Computed values

| Compound | Symmetry | System | observed | Theory | Atomic volume [Å3/atom] |
|---|---|---|---|---|---|
| L12 Pt₃Sc | Pm-3m | - | volume 15.45 Å³/atom (diffraction) | optB88-vdW | 16 |
| fluorite-type NbH₂ | - | - | volume 7.92 Å³/atom (diffraction) | PBEsol | 8 |
| B2 CsBr | - | - | - | PET-OMAD-S (machine-learned potential) | 38 |
| NaNGeO | R3m | - | - | PBEsol | 18 |
| Al₃NiPtCo | P4mm | - | - | PBEsol | 12 |
| CdBa | Pm-3m | - | - | BLYP | 39 |
| wurtzite ZnTe | P6₃mc | at 3 GPa | ZnTe (P63mc) at ambient pressure: volume 27.59 Å³/atom (diffraction) | LDA | 25 |
| wurtzite BP | P63mc | +1.6% biaxial strain in the (11-20) plane | unstrained BP (F-43m): volume 11.77 Å³/atom (diffraction) | SCAN | 12 |
| rock-salt TiN | Fm-3m | - | volume 9.51 Å³/atom (diffraction) | PBEsol | 9 |
| C15 Zn₂Zr | Fd-3m | -1% strain applied along the [001] axis | unstrained Zn2Zr (Fd-3m): volume 16.86 Å³/atom (diffraction) | PET-MAD-S 1.6 (machine-learned potential) | 16 |
| zinc-blende InP | F-43m | -1% uniaxial strain along [111] | unstrained InP (F-43m): volume 25.27 Å³/atom (diffraction) | LAK | 27 |
| AgInSe2 | R-3m | - | AgInSe2 (I-42d): volume 27.00 Å³/atom (diffraction) | PBE | 23 |
| rock-salt YAs | Fm-3m | -3% biaxial strain in the (001) plane | unstrained YAs (Fm-3m): volume 24.21 Å³/atom (diffraction) | optB86b-vdW | 23 |
| rock-salt CaO | - | - | volume 13.92 Å³/atom (300 K, diffraction) | PBE | 14 |
| GaIn₂N₃ | Immm | - | - | PET-OMat-S+D3(BJ) (machine-learned potential) | 12 |
| Hf₂CN | P4/mmm | - | - | PET-OMAD-S (machine-learned potential) | 12 |
| chalcopyrite GaAgSe₂ | I-42d | - | volume 24.42 Å³/atom (diffraction) | vdW-DF-C09 | 25 |
| CuRu₂Ti | P4/mmm | - | - | PBE | 14 |
| NaTl-type AlLi | - | - | - | SevenNet-0 (machine-learned potential) | 16 |
| Zn₂Nb | Fd-3m | - | Zn2Nb (P63/mmc): volume 15.02 Å³/atom (diffraction) | PBEsol | 14 |
| 4H-Ag | P6₃/mmc | biaxial ε∥ = -1.5%, (0001) plane | unstrained Ag (P63/mmc): volume 18.04 Å³/atom (diffraction) | PBE | 18 |
| SnAgSc | F-43m | - | SnAgSc (P-62m): volume 20.94 Å³/atom (293 K, diffraction) | PET-OMAD-S (machine-learned potential) | 22 |
| Cu₂Mg | Fd-3m | - | volume 14.42 Å³/atom (diffraction) | PBEsol | 14 |
| HgZn2Se2Te | P3m1 | - | - | PBEsol | 26 |